Computed values

ordered Ta0.5Nb0.5N in P-6m2, No. 187 (+1% strain applied along the [0001] axis) was studied in optB88-vdW, where its density of states within about 0.2 eV of the Fermi level equals 0.059 states/eV per atom, its energy relative to the unstrained cell equals 2.382 meV/atom and its uniaxial stress, positive in tension equals 7.220 GPa. Within PBE+D4, fluorite-type LaH2 in Fm-3m (started as I4/mmm) is found to have a density of states within about 0.2 eV of the Fermi level of 0.286 states/eV per atom, a mean Fermi velocity of 5.574 10⁵ m/s and an energy relative to the fluorite structure of 0.88 meV/atom. Within DFT (LDA), BaCaPb2O6 in P4/mmm, No. 123 (constrained to the BaCaSn2O6 lattice) is found to have a density of states within about 0.2 eV of the Fermi level of 0.027 states/eV per atom. Within DFT-PBE, Ti4MoN5 in R-3m, No. 166 (-1.5% strain applied along the [0001] axis) is found to have a density of states within about 0.2 eV of the Fermi level of 0.424 states/eV per atom. ThCu2Sn2 in P4/nmm, No. 129 (biaxially strained by +1% in the (001) plane) was studied in r2SCAN+SOC (remark: doubtful), where its density of states within about 0.2 eV of the Fermi level equals 0.297 states/eV per atom. Within DFT-r2SCAN, ordered Ge0.125Si0.875 in R3, No. 146 (biaxially strained by +0.8% in the (0001) plane) (remark: doubtful) is found to have a density of states within about 0.2 eV of the Fermi level of 0.050 states/eV per atom. Within SCAN, Nb6AlSb in Pm-3, No. 200 (+0.5% strain applied along the [111] axis) is found to have a density of states within about 0.2 eV of the Fermi level of 1.316 states/eV per atom. Within SCAN, ordered Si2.5Ge0.5C2 in I-4m2, No. 119 (+1.5% strain applied along the [001] axis) is found to have a density of states within about 0.2 eV of the Fermi level of 0.140 states/eV per atom. Within PW91, PbSn in Pm-3m, No. 221 is found to have a density of states within about 0.2 eV of the Fermi level of 0.623 states/eV per atom. Within DFT-PBE, WC-type NbN is found to have a density of states within about 0.2 eV of the Fermi level of 0.114 states/eV per atom, a shear modulus (Hill average) of 214.0 GPa, a Young's modulus (Hill average) of 523.3 GPa, an elastic constant C11 of 567.8 GPa, an elastic constant C12 of 204.7 GPa and an elastic constant C13 of 132.4 GPa. Experiment gives NbN (hexagonal epsilon, P63/mmc) a shear modulus of 201 GPa (ceramic, 300 K, ultrasonic measurements). Experiment gives NbN (hexagonal) a Young's modulus of 480 GPa. Within rev-vdW-DF2, a 2D slab of TiMoTe4 (uniaxially strained by -1% along a shortest lattice vector) is found to have a density of states within about 0.2 eV of the Fermi level of 0.635 states/eV per atom. Within GFN1-xTB (tight binding), TiS2 in P-3m1, No. 164 (biaxially strained by +1% in the (0001) plane) (remark: doubtful: it relaxed to a cell whose proportions differ from the given one's by over 8%) is found to have a density of states within about 0.2 eV of the Fermi level of 0.391 states/eV per atom, a mean Fermi velocity of 0.989 10⁵ m/s, an energy relative to the unstrained cell of 1.639 meV/atom and a mean in-plane stress, positive in tension of 1.222 GPa.